First-principles data

crystal & symmetry & functional & computed band gap [eV] & lab value \\
\hline
TlBi4Sb3I22 & P-1 & r2SCAN & 1.7 & - \\
Rb₄Ag₃Cl₁₀ & I4/mmm, no. 139 & r2SCAN+rVV10 & 0.0 & - \\
BiHf₈Zr₇O₃₂ & Cmm2, no. 35 & HSE06 & 2.1 & - \\
Rb₃KPd₂Te₂O₁₀ & Pmmn, no. 59 & HSE06 & 3.4 & - \\
GaNb₇O₁₂ & P1, no. 1 & r2SCAN & 0.0 & - \\
Na₃Y₇Ge₂S₈ & P1, no. 1 & HSEsol & 0.6 & - \\
Sr2Ca2Be3(SO4)F12 & P-4m2 & HSE06 & 8.4 & - \\
Sr₇PtSn₈O₂₄ & P4mm, no. 99 & r2SCAN & 1.4 & - \\
MgTaCoZn & F4̄3m, no. 216 & HSE06 & 0.9 & - \\
LiZn₆Mo₁₆TcO₅₆ & P1, no. 1 & HSE06 & 2.0 & - \\
Ga₄SbAs₂P & Pmn2₁, no. 31 & HSE06 & 1.4 & - \\
SrZnPbAs₂ & R3̄m, no. 166 & HSE06 & 0.4 & - \\
Cu₆SnSi₂S₉ & Cc, no. 9 & HSE06 & 1.5 & - \\
ordered Mg₀.₅Zn₀.₅O & I4₁/amd, no. 141 & HSE06 & 3.8 & Mg0.5Zn0.5O (alloy, P63mc): band gap 4.5 eV (film) \\
pyrophanite (manganese titanate) & - & r2SCAN+U & 2.6 & - \\
Ti2CO & I41/amd & r2SCAN & 0.0 & - \\
Sr2P2Se6 & P21/c & HSE06 & 3.2 & - \\
KPa3O8 & R-3m & HSE06 & 4.6 & - \\
BeB₁₂N₂ & R3̄m, no. 166 & HSE06 & 3.8 & - \\
Mg₂PdO₄ & P1, no. 1 & r2SCAN & 0.9 & - \\
Y₁₂O₁₂(CN₂)₄TeSe & P2/m, no. 10 & r2SCANh & 2.2 & - \\
ZnBeS₂ & I4̄2d, no. 122 & HSE06 & 4.1 & - \\
RbSc3Ta2W2O16 & P2/c & HSE06 & 5.0 & - \\
Rb2PdGeO4 & P21 & HSE06 & 3.8 & - \\